Computed values

DFT (PBEsol) gives Cu4Zn3Al (space group I4/mmm, tetragonal) (remark: without LO-TO splitting) a highest zone-center phonon frequency of 292 cm⁻¹.
LAK predicts that WMo3 (space group Immm) (on the lattice of TiMo3) has a density of states within about 0.2 eV of the Fermi level of 0.482 states/eV per atom and a mean Fermi velocity of 7.281 10⁵ m/s.
PBE0 gives ordered Mg0.25Zn0.75O (space group Cmmm, orthorhombic) (-0.8% uniaxial strain along [100]) a computed band gap of 3.9 eV. Measurements on Mg0.25Zn0.75O (alloy, P63mc) find a band gap of 3.83 eV (film, optical absorption).
r2SCAN+D3(BJ)-ATM gives Hg4SSe2Te (space group Pmm2, orthorhombic) a volume of 30 Å³ per atom.
optB88-vdW gives CdHg4S3Te2 (space group Cm, monoclinic) a computed band gap of 0.0 eV.
PBEsol+DMFT predicts that RuCu8 (space group I4/mmm, tetragonal) has a largest lasting moment of a d shell in the paramagnet of 0.418 μB, a largest instantaneous moment of a d shell of 1.491 μB and a mass enhancement of the quasiparticles of 1.216.
optB88-vdW gives zinc blende aluminum arsenide (space group F-43m, cubic) (+3% uniaxial strain along [110]) a volume of 24 Å³ per atom. Experimentally, unstrained AlAs (F-43m) has a volume of 22.67 Å³/atom (diffraction).
MACE-MPA-0 (machine-learned potential) predicts that NaLi2AgI4 (space group I-42m, tetragonal) (-4.5% uniaxial strain along [110]) has an energy relative to the unstrained cell of 2.180 meV/atom and a uniaxial stress, positive in tension of -0.451 GPa.
PET-OMAD-S (machine-learned potential) predicts that tungsten diboride (space group R-3m, rhombohedral) has a shear modulus (Hill average) of 211.3 GPa, a Young's modulus (Hill average) of 513.0 GPa, an elastic constant C11 of 502.3 GPa, an elastic constant C12 of 158.8 GPa, an elastic constant C13 of 155.0 GPa and an elastic constant C33 of 801.6 GPa.
DFT (PBEsol) gives CrIr5 (space group P-62m) a bulk modulus of 374 GPa.
DFT (PBEsol) predicts that HfZr2NbN4 (space group Pmm2, orthorhombic) has a formation energy of -1.7 eV per atom.
r2SCAN meta-GGA predicts that In2Ga3AsP4 (space group R3m) has a mean electron effective mass of 0.09 electron masses.
r2SCAN+rVV10 predicts that ordered Ge0.125Si0.875 (space group P-4m2, tetragonal) (-1.5% uniaxial strain along [001]) has a volume of 20 Å³ per atom.
r2SCAN meta-GGA predicts that aluminum monoxycarbide (space group R-3m, rhombohedral) (at 3 GPa) (remark: doubtful) has a lattice thermal conductivity along the c axis at 300 K of 16.57 W/(m K).
DFT (PBEsol) predicts that Pd2Cu2InSn (space group I4mm, tetragonal) (+1.6% biaxial strain in the (110) plane) has a computed band gap of 0.0 eV.
r2SCAN meta-GGA gives CaMn2Sn2 (space group I4/mmm, tetragonal) (on the lattice of BaMn2Sn2) a net magnetic moment of 0.0 μB per atom.
DFT (PBEsol) predicts that InGeSbI6 (space group P312) has an elastic Debye temperature of 101.7 K.
mTASK gives NaPtO6I (space group P312) a mean electron effective mass of 1.87 electron masses.
BLYP gives Ga3SbNAs3 (space group Pmm2, orthorhombic) (on the lattice of Ga3AlNAs3) a density of states within about 0.2 eV of the Fermi level of 0.378 states/eV per atom.
DFT (PBEsol) predicts that RbPbIrH6 (space group P3m1, trigonal) (on the lattice of CsPbIrH6) (remark: without LO-TO splitting) has a highest zone-center phonon frequency of 2011 cm⁻¹.
r2SCAN meta-GGA gives Ti5Pb (space group Cmmm, orthorhombic) a density of 6.786 g/cm³, a mean distance to the nearest neighbour of 2.852 Å, a lattice constant a of 4.095 Å, a lattice constant b of 13.22 Å, a lattice constant c of 4.036 Å and a mean distance from the Pb site to its 12 nearest neighbours of 3.008 Å.
PET-OMat-S (machine-learned potential) gives In3Al2As4Sb (space group Imm2, orthorhombic) (remark: without LO-TO splitting) a highest zone-center phonon frequency of 334 cm⁻¹.
HSEsol+SOC gives Pb3Ge5 (space group Amm2, orthorhombic) (+2.25% biaxial strain in the (010) plane) a density of states within about 0.2 eV of the Fermi level of 0.111 states/eV per atom, an energy relative to the unstrained cell of 8.747 meV/atom and a mean in-plane stress, positive in tension of 2.118 GPa.
r2SCAN+rVV10 predicts that HfPt4S10 (space group C2/m, monoclinic) has a mean distance from the Pt site to its 6 nearest neighbours of 2.396 Å.